Q: What does DFT (PBEsol) give for monoclinic B2C3Th3 (No. 10)?
A: The magnetization M is 0.00 μ_B/atom.

Q: What does hybrid DFT (HSE06) give for antiperovskite NSbSr3?
A: The computed band gap is 0.95 eV.
Experimentally, NSbSr3 (Pm-3m) has a band gap of 1.15 eV (powder, diffuse reflectance).

Q: What does r2SCAN+rVV10 give for Na2Sn2S3 (C2/m)?
A: The calculated density is 3.51 g/cm³, the signed distance to the hull of all other phases (positive above) is 60 meV per atom and the cohesive energy Ec is 3.48 eV atom⁻¹.

Q: What does DFT (r2SCAN) give for gamma-H3NiZr?
A: The bulk modulus is 161 GPa.

Task: estimate the r2SCAN+U result for trigonal CrNdO6Te (No. 163) (remark: 4f levels left out).
Answer: computed band gap 3.18 eV

Task: estimate the QSGW with the vertex result for CdInSbTe (R3m).
Answer: QP energy gap at the vertex-corrected QSGW level 0.90 eV and minimum direct band gap from QSGW with vertex corrections 0.90 eV

Task: estimate the DFT (r2SCAN) result for monoclinic CaFeLiN2 (No. 14).
Answer: volume per atom 11.5 A^3/atom

Task: estimate the r2SCAN+rVV10 result for monoclinic B2BaS4 (No. 9).
Answer: bulk modulus 36 GPa

Task: estimate the r2SCAN+rVV10 result for monoclinic SSeSi (No. 14).
Answer: computed band gap 3.07 eV

Task: estimate the DFT (r2SCAN) result for rhombohedral BrCa2N (No. 166).
Answer: magnetization M 0.00 μ_B/atom

Q: What does r2SCAN+DMFT at 600 K with a fixed double counting give for orthorhombic AlN2Ti4 (No. 63)?
A: The minimum of the magnetic-ion character at the VBM and at the CBM (DMFT, 0 if gapless or if the gap is set by a wide band) is 0.00 %.

Q: What does r2SCAN+rVV10 give for tetragonal BeGeP2 (No. 122)?
A: The magnetization M is 0.00 μ_B/atom.

Task: estimate the DFT (PBEsol) result for L11 NiCu (R-3m).
Answer: computed band gap 0.00 eV

Task: estimate the DFT (r2SCAN) result for orthorhombic RuTi3 (No. 71).
Answer: calculated density 6.48 g/cm³, signed distance to the hull of all other phases (positive above) 4 meV per atom, cohesive energy Ec 5.52 eV atom⁻¹ and DOS at EF 1.02 per eV per atom

Q: What does DFT (r2SCAN) give for ZnRuO4 (Cmmm)?
A: The shear modulus is 70 GPa and the tensile modulus is 186 GPa.

Task: estimate the DFT (r2SCAN) result for trigonal Cu2Se2Sr (No. 164).
Answer: magnetization M 0.00 μ_B/atom

Q: What does r2SCAN+U give for monoclinic CuO12P4Zn (No. 15)?
A: The computed Eg (direct) is 2.60 eV.

Task: estimate the r2SCAN+DMFT at 600 K with a fixed double counting, paramagnetic result for orthorhombic CMn6 (No. 63).
Answer: paramagnetic DMFT band gap 0.0 eV, largest DMFT instantaneous local moment m_inst along the spin quantisation axis 3.59 μB and max. long-lived local moment mz (DMFT, PM phase) 3.35 μB

Q: What does hybrid DFT (HSE06) give for orthorhombic Cd4SSe3 (No. 31)?
A: The computed band gap is 1.72 eV.

Task: estimate the DFT (r2SCAN) result for rhombohedral Co2Fe15Nd2(11-20) (No. 166).
Answer: surface energy 1.90 J/m^2

Q: What does DFT (r2SCAN) give for orthorhombic AlLa3MgO8Sr (No. 38)?
A: The magnetization M is 0.00 μ_B/atom.

Q: What does DFT (r2SCAN) give for tetragonal Ga2SeSi (No. 122)?
A: The calculated density is 4.42 g/cm³, the signed distance to the hull of all other phases (positive above) is 37 meV per atom and the cohesive energy Ec is 3.53 eV atom⁻¹.

Q: What does the RPA on the bulk modulus (on r2SCAN's orbitals) give for hexagonal Al3RuZr2 (No. 194)?
A: The B0 (RPA) is 139.5 GPa.

Q: What does DFT (r2SCAN) give for trigonal Ag2S2Sr (No. 164)?
A: The shear modulus is 25 GPa and the tensile modulus is 67 GPa.

Q: What does the RPA on the volume (on r2SCAN's orbitals) give for monoclinic AlNbO4 (No. 12)?
A: The V0 (RPA) is 11.80 A^3/atom.

Q: What does hybrid DFT (HSE06) give for Cu2GaS3 (Cc)?
A: The computed band gap is 0.00 eV.

Q: What does r2SCAN+U give for rhombohedral Ni4O8Sr (No. 166)?
A: The shear modulus is 52.7 GPa and the tensile modulus is 135 GPa.

Q: What does G0W0@r2SCAN (with r2SCAN's spin-orbit coupling added) give for monoclinic O7Sr2Ta2 (No. 14)?
A: The computed spin-orbit-corrected G0W0 minimum direct gap is 5.15 eV and the lowest direct bandgap relative to the fundamental bandgap (one-shot GW with spin-orbit interaction) is 0.00 eV.

Q: What does DFT (r2SCAN) give for monoclinic HK2NO6S2 (No. 15)?
A: The E_f is -1.52 eV atom⁻¹.

Q: What does DFT (r2SCAN) give for trigonal Cu2HfP2 (No. 164)?
A: The E_f is -0.71 eV atom⁻¹.

Task: estimate the DFT (r2SCAN) result for La3Ag4Sn4 (Immm) (no spin).
Answer: computed band gap 0.00 eV

Q: What does r2SCAN+rVV10 give for triclinic SeTe (No. 1)?
A: The volume per atom is 30.2 A^3/atom.